First-principles data

formula	symmetry	case	expt.	method	remark	result
C2SiTa	P3m1	-	-	r²SCAN	-	lattice parameter along the a axis 3.122 Å; c-axis length 17.00 Å; density 8.091 g/cm3; average distance from each atom to its closest neighbor 1.887 Å
Bi2SnTe4	-	freestanding sheet	-	r²SCAN	-	CBM depth below vacuum 4.15 eV
rock-salt silver chloride	-	-	band gap 3.25 eV	PW91	-	calculated band gap Eg 0.88 eV
C3Hf2V	P2_1/m	-	-	GGA-PBE	-	volume 11.4 Å^3/atom
AlMg	R-3m	-	-	SCAN	-	E_f 0.02 eV/atom
Al2As3Ga	P3m1	-	-	DFT-LDA	-	CBM effective mass 0.08 mₑ
Ca6PSbCl6	P4/mmm	-	-	PET-OMAD-S (machine-learned potential)	-	lowest ω_opt(Γ) (< 0 if imaginary) 53.07 cm^-1
ZrSe2 (zirconium diselenide)	P4_2/nmc	-	ZrSe2 (P-3m1): density 5.47 g/cm³	PBE+D3(BJ)	-	lattice parameter along the a axis 4.604 Å; c-axis length 6.629 Å; density 5.890 g/cm3; average distance from each atom to its closest neighbor 2.679 Å; shortest Zr–X distance (X any atom) 2.679 Å
Hg2SSe	Cm	-	-	PET-OMAD-S (machine-learned potential)	-	polycrystalline shear modulus in the Voigt-Reuss-Hill approximation 13.41 GPa; Hill-averaged Young's modulus 37.09 GPa
ordered GaP0.25As0.75	Amm2	(001) plane strained biaxially by +3%, remaining dimensions unchanged	GaP0.25As0.75 (alloy, F-43m): band gap 1.72 eV (film, photoluminescence)	r2SCAN+rVV10	-	calculated band gap Eg 0.73 eV
CaO9Sr2Ti3	P4/mmm	4.5 GPa	-	GGA-PBEsol	-	volume 11.4 Å^3/atom
PtS2Se2Sn	-	freestanding sheet, uniaxially strained in-plane by +2%, normal to a shortest lattice vector	-	GGA-PBEsol	doubtful	CBM depth below vacuum 4.56 eV
O5SiW	Pm	ε_biax = +1% in the (001) plane	-	HSE06@PBE	-	calculated lowest direct band-gap energy E_dir 4.219 eV
rock-salt HgTe	Fm-3m	started as rocksalt	HgTe (F-43m): formation enthalpy -33.89 kJ/mol	MACE-MPA-0 (machine-learned potential)	-	E_f -0.04 eV/atom
ordered BeSe0.75S0.25	P-43m	ε_biax = -2% in the (111) plane	-	PET-OMat-S (machine-learned potential)	-	E_strain 8.272 meV per atom; avg. in-plane stress (+ = tension) -4.132 GPa
YAl2GaN4	Cmmm	+4.5% biaxial strain in the (010) plane, other dimensions held	-	RPBE	-	calculated band gap Eg 1.13 eV
Na2CO3	C2/m	+3% biaxial strain in the (001) plane, other dimensions held	-	DFT-LDA	doubtful	hole conductivity effective mass (directional harmonic mean) 3.249 mₑ
bixbyite Al2O3	Ia-3	-	-	GGA-PBEsol	-	CBM effective mass 0.38 mₑ
AuBiCl4	Cmmm	-	-	PBE+D3(BJ)	-	distance from Au to its farthest first-shell neighbor 2.617 Å
MgSO4	Cmcm	-1.5% biaxial strain in the (001) plane, other dimensions held	-	r²SCAN	-	CBM effective mass 0.49 mₑ
GaInRb2Se4	I-42m	-	-	GGA-PBEsol	-	lowest ω_opt(Γ) (< 0 if imaginary) 59.64 cm^-1
Co2IrNiSi8	R3m	-	-	PET-OMat-S (machine-learned potential)	-	polycrystalline shear modulus in the Voigt-Reuss-Hill approximation 47.97 GPa; Hill-averaged Young's modulus 129.8 GPa; elastic stiffness c11 206.5 GPa; elastic stiffness c12 105.2 GPa; elastic stiffness c13 119.5 GPa; elastic stiffness c33 226.3 GPa
CdPdSm	P-62m	-	-	SevenNet-0 (machine-learned potential)	-	E_f -0.69 eV/atom
Li2ZrTeO6	R3	+1.6% biaxial strain in the (0001) plane, other dimensions held	unstrained Li2ZrTeO6 (R3): optical gap 4.06 eV (at an unstated temperature)	LDA+SOC	-	calculated band gap Eg 3.02 eV